DFT results

Formula; Symmetry; System; Functional; Remark; Result; measured
KLaSiSe4; P21; -; r²SCAN; -; enthalpy of formation -1.51 eV per atom; -
Ti6IrZn; Pm-3, no. 200; (100) surface plane, slab: large; RPBE; -; adsorption energy of CO calculated with the RPBE functional -2.55 eV; -
Tb2Zn2Ga3; Cmcm, no. 63; -; r²SCAN; -; "mass per unit volume 8.05 g/cm³; energy above the lowest-energy combination of other phases 7 meV/atom; electronic density of states at the Fermi level N(E_F) 0.28 per eV per atom"; -
MgBeSn2P4; I-4, no. 82; Sb-for-Sn substitution; r2SCAN, against HSE06's band edges; -; "donor ionization energy ΔE_D from the conduction band edge 0.70 eV; acceptor CTL w.r.t. VBM 1.59 eV; depth of the deepest CTL from the closest band edge 0.70 eV; peak emission energy E_em of the defect 0.92 eV; classical capture barrier 0.85 eV"; -
FePd5; Cmmm, no. 65; (001) surface plane; r²SCAN; -; specific surface energy 1.77 J m-2; -
Gd3CuO6; P-1; -; r²SCAN; -; free energy of adsorption ΔG_ads of OH 0.35 eV; -
BaCuSi2O6; I41/acd; -; r²SCAN; -; "G 35 GPa; Young's modulus (Y) 93 GPa"; -
Zn2Al2S5; P2_1, no. 4; -; DD-RSH-CAM with spin-orbit coupling; -; calculated band gap 5.01 eV; -
Zn4Te3Se; Pmm2; (010) surface; HSE06, as a correction to r2SCAN+rVV10; -; "ionisation potential at the HSE06 level 5.60 eV; HSE06 electron affinity of the most stable surface 3.49 eV"; -
In2TeS2; I4_1md, no. 109; -; HSEsol; -; calculated band gap 2.48 eV; -
Ti3InC2; P63/mmc; -; r²SCAN; -; mean atomic volume 13.4 A^3/atom; -
tricesium bismuthide; Fm-3m, no. 225; -; r2SCAN+rVV10; -; enthalpy of formation -0.54 eV per atom; -
AlV3O9; C2/c, no. 15; (10-1) surface plane; band alignment in G0W0 (on r2SCAN's bands); "from the mean of two faces 0.4 eV apart; about 1.1 eV less on a face of like energy"; "IP (G0W0) 10.54 eV; E_vac − E_CBM (G0W0, most stable face) 5.98 eV"; -
BaCa2In6O12; P-6, no. 174; -; HSE06; -; "calculated min. direct gap 3.66 eV; bandgap calculated with spin–orbit coupling (SOC) 3.65 eV; mass per unit volume 6.63 g/cm³; energy above the lowest-energy combination of other phases 6 meV/atom"; -
CuAu-ordered In0.5Ga0.5Sb; -; Pb-for-Sb substitution; r2SCAN+rVV10, against HSE06's band edges; -; "acceptor CTL w.r.t. VBM 0.15 eV; depth of the deepest CTL from the closest band edge 0.15 eV"; -
Cu5Zn8; I-43m; -; GGA-PBEsol; -; "G 71 GPa; Young's modulus (Y) 179 GPa"; Cu5Zn8 (I-43m): Young's modulus = 186.8 GPa (polycrystal, film, nanoindentation)
LiPd3; Pm-3m; neutral Pd vacancy; r2SCAN with the RPA's correction; -; RPA-corrected palladium vacancy formation energy 1.47 eV; -
Ba8AgTa7O16N8; P4mm, no. 99; -; r²SCAN; -; "G 86 GPa; Young's modulus (Y) 215 GPa"; -
LuTaN2; P63/mmc; -; r²SCAN; -; net magnetic moment μ 0.00 Bohr magnetons per atom; -
ordered Mg0.5Zn0.5O; P3m1, no. 156; gap: HSE06, wavelength: 589, thickness: 500; r2SCAN with independent particles and HSE06's gap, where absorption reaches 1 per μm; -; photon energy at which the absorption coefficient reaches 1 μm⁻¹ 3.54 eV; -
Cu7ZnCr8O32; P-1, no. 2; -; r2SCAN+U; -; bulk elastic modulus 84 GPa; -
zinc-blende gallium monophosphide; F-43m, no. 216; (421) surface plane; r2SCAN+rVV10; -; specific surface energy 1.23 J m-2; GaP (zinc-blende, F-43m): surface energy = 1.9 J/m² ((110) face)
BiTeO4; Cc; -; HSE06+D3; -; "calculated min. direct gap 4.04 eV; bandgap calculated with spin–orbit coupling (SOC) 3.77 eV; mass per unit volume 8.20 g/cm³; energy above the lowest-energy combination of other phases -14 meV/atom"; -
Zn32Ta15NbO72; P3, no. 143; -; r²SCAN; -; "mass per unit volume 7.66 g/cm³; energy above the lowest-energy combination of other phases 31 meV/atom; crystal binding energy relative to isolated atoms 5.44 eV per atom"; -